Computed values

In8N5P3 (Pm) by r2SCAN meta-GGA → unit-cell edge length a 6.521 angstrom, cell parameter along the b axis 3.761 angstrom, unit-cell edge length c 12.38 angstrom
HfWSi (Pnma), As substituting for Si, 1 in 8 by r2SCAN meta-GGA → unit-cell edge length a 6.906 angstrom, cell parameter along the b axis 3.511 angstrom, unit-cell edge length c 8.154 angstrom, mean dopant–neighbour distance over the 9 closest atoms 2.704 angstrom, relative change in volume per atom 0.353 %
SrZn2AlGe (C2) by r2SCAN meta-GGA → unit-cell edge length a 5.999 angstrom, cell parameter along the b axis 11.16 angstrom, unit-cell edge length c 4.203 angstrom, calculated density 5.257 g/cm³, mean nearest-neighbour (NN) spacing 2.696 angstrom, average distance d_avg from Ge to the 5 nearest atoms 2.627 angstrom
Ga₂Se₂Te (I4₁md) by r2SCAN meta-GGA → unit-cell edge length a 7.340 angstrom, unit-cell edge length c 10.82 angstrom; vs measured: a = 7.261, c = 10.72 Å (diffraction)